CdZn$_5$O$_6$ (cadmium zinc oxide) (space group P3m1)
functional: DFT (PBE)
calculated widest gap in the density of states around E$_F$: 0.217 eV
calculated HOMO-LUMO energy gap ΔE$_{HL}$: 0.217 eV

strontium (space group Im$\bar{3}$m)
functional: DFT (PBE)
DOS near E$_F$ (about ±0.4 eV): 1.352 states/eV per atom
G$_{Hill}$: 6.14 GPa
E$_{VRH}$: 15.75 GPa
elastic constant C$_{11}$: 13.94 GPa
elastic constant C$_{12}$: 11.19 GPa
elastic constant C$_{44}$: 14.51 GPa
measured: Sr (fcc, Fm-3m): shear modulus = 6.08 GPa (298 K, annealed), Young's modulus = 16 GPa

ordered Hf$_{0.8}$Zr$_{0.2}$S$_2$ (space group C2/m), sheet, 2 layers thick
functional: PBE+D3(BJ)
average nearest-neighbour interatomic distance: 2.538 Å
height difference Δz between the highest and lowest atoms: 8.701 Å
mean interlayer distance: 5.778 Å

HfTiSn$_2$S$_8$ (hafnium titanium tin sulfide) (space group C2/m)
functional: optB86b-vdW
remark: doubtful: the gap is so narrow that the bands may be crossed or inverted
calculated energy band gap: 0.09 eV

rutile iridium(IV) oxide, (001) surface plane, 8.0 Å thick film
functional: DFT (PBEsol)
work function Φ: 5.14 eV

ordered ZnSe$_{0.5}$Te$_{0.5}$ (space group P3m1), neutral zinc antisite on the tellurium site (Zn$_\text{Te}$), relative to the pure elements, supercell of 36 atoms
functional: DFT (PBE)
remark: doubtful: it includes the strain energy of another functional's geometry
energy of formation: 2.80 eV

TiTaC$_2$ (titanium tantalum carbide) (space group R$\bar{3}$m), (11$\bar{2}$0) surface plane, 7.7 Å thick film
functional: DFT (PBEsol)
average nearest-neighbour interatomic distance: 2.114 Å
vertical distance between the film's topmost and bottommost nuclei: 6.177 Å
closest atom–atom distance: 2.039 Å

GaAl$_5$N$_6$ (gallium aluminum nitride) (space group P3m1), substitutional carbon impurity at the nitrogen site (C$_\text{N}$) (site 5 of 6), on 1 of 24 sublattice sites
functional: DFT (PBEsol)
a-axis lattice constant: 3.109 Å
lattice parameter c: 15.31 Å
⟨d$_{NN}$⟩ (dopant site, 4-fold coordination): 1.948 Å
change in average atomic volume: 0.514 %

InGaAsSb (space group P3m1), substitutional silicon impurity at the gallium site (Si$_\text{Ga}$), on 1 of 9 sublattice sites
functional: PET-OMat-S (machine-learned potential)
ΔE$_{sub}$: 1.06 eV

zincblende copper monoiodide, neutral copper antisite on the iodine site (Cu$_\text{I}$), copper-rich, 32 atoms/cell
functional: PET-OMat-S (machine-learned potential)
energy of formation: 2.74 eV

SnGe, (100) film, about 11 Å thick
functional: DFT (PBE)
work function Φ: 4.16 eV

Ga$_3$AsP$_2$ (space group Cmc2$_1$), (100) surface plane, 5.8 Å thick film
functional: HSE06@PBE
calculated energy band gap: 1.64 eV

Sn$_2$GeSeTe$_2$ (space group P3m1)
functional: r2SCAN+rVV10
calculated widest gap in the density of states around E$_F$: 0.245 eV
calculated HOMO-LUMO energy gap ΔE$_{HL}$: 0.245 eV

SnGeSiN$_4$ (space group P2$_1$/m), substitutional cerium impurity at the tin site (Ce$_\text{Sn}$), on 1 of 4 sublattice sites
functional: r2SCAN0
calculated widest gap in the density of states around E$_F$: 3.574 eV
calculated HOMO-LUMO energy gap ΔE$_{HL}$: 3.574 eV

indium(II) telluride (space group R3m), sheet, number of layers: 1
functional: r2SCAN+D3(BJ)
calculated energy band gap: 1.95 eV
measured: InTe (P63/mmc): band gap = 2.1 eV (film, 1 layer, scanning tunnelling spectroscopy)

ordered PtS$_{0.5}$Se$_{1.5}$ (space group Cm)
functional: DFT (PBEsol)
a-axis lattice constant: 11.59 Å
lattice parameter b: 3.713 Å
lattice parameter c: 6.431 Å
calculated density: 9.497 g cm⁻³
average nearest-neighbour interatomic distance: 2.458 Å
cell angle beta (conventional cell): 123.6 degrees

hexagonal trilithium phosphide, substitutional silicon impurity at the phosphorus site (Si$_\text{P}$), +2% biaxial strain in the (0001) plane, 1/18 doping
functional: DFT (PBEsol)
remark: doubtful: the moment doesn't fit the electron count, so bands are partly filled on this k-mesh
total spin moment per cell: 0.540 Bohr magnetons
highest spin magnetic moment among all atomic sites: 0.099 Bohr magnetons

α-sodium ferrite, (11$\bar{2}$0) surface plane, 9.2 Å thick film
functional: DFT (PBE)
remark: not the ground state
highest spin magnetic moment among all atomic sites: 3.741 Bohr magnetons

β-MnO2 (space group P42/mnm), neutral Mn vacancy, 24-atom cell, O-rich
functional: DFT (LDA)
remark: doubtful: it includes the strain energy of another functional's geometry
energy of formation: 1.84 eV

CsCl-type TmZn, (110) surface plane, 4.9 Å thick film
functional: MACE-MPA-0 (machine-learned potential)
surface energy per unit area: 1.06 J m-2

PbCl2-type calcium difluoride, (010) surface plane, 3.6 Å thick film
functional: DFT (r2SCAN)
surface energy per unit area: 0.44 J m-2
measured: CaF2 (Fm-3m): surface energy = 0.45 J/m² (experimental)

Ca-Zr-Bi compound CaZrBi$_2$ (space group R$\bar{3}$m)
functional: PET-OMAD-S (machine-learned potential)
atomic volume: 28.9 A^3/atom

AlBAs$_2$ (space group C2/m), (110) surface plane, 7.0 Å thick film
functional: DFT (LDA)
work function Φ: 4.97 eV

HfTiSi4 (space group Amm2), (010) surface, 3.6 Å film
functional: DFT (PBEsol)
work function Φ: 4.46 eV